Computed values

crystal, space group, theory, elastic shear modulus [GPa], elastic modulus [GPa], measured
ZnRh2O4, Fd-3m, DFT-r2SCAN, 63, 171, -
Dion–Jacobson layered perovskite CsLaTa2O7, -, r2SCAN+rVV10, 52, 132, -
C14 Laves phase KAu2, "P63/mmc, hexagonal", DFT-r2SCAN, 24, 64, -
bismite (bismuth sesquioxide), -, r2SCAN+rVV10, 33, 86, "Bi2O3 (β (tetragonal)): Young's modulus 90 GPa (490 nm film on fused quartz, (021) oriented, nanoindentation)"
Li5HS2, "P63/mmc, hexagonal", DFT-PBE, 30, 71, -
Cs2AgAu, "Fm-3m, cubic", r2SCAN+rVV10, 7, 19, -
Ag2PbSnI6, "R3, rhombohedral", r2SCAN+rVV10, 6, 15, -
ZrRh2Si2, "I4/mmm, tetragonal", DFT-r2SCAN, 104, 266, -
NbOsSb, "F-43m, cubic", r2SCAN+rVV10, 81, 213, -
yttrium orthotantalate (YTaO4), "I41/amd, tetragonal", DFT-r2SCAN, 45, 122, "YTaO4 (P2/c): Young's modulus 182 GPa (film, nanoindentation)"
CaC6, "R-3m, rhombohedral", DFT-r2SCAN, 112, 276, -
Pb3ZrO8, R-3, DFT-r2SCAN, 78, 205, -
Dy4O4(BO3)Cl, "P21/c, monoclinic", r2SCAN+rVV10, 53, 139, -
Mg6Bi2PN, "Fm-3m, cubic", r2SCAN+rVV10, 43, 106, -
KCu3O4, P4/mmm, r2SCAN+rVV10, 31, 81, -
NiRuAs, "P4/nmm, tetragonal", DFT-PBE, 39, 109, -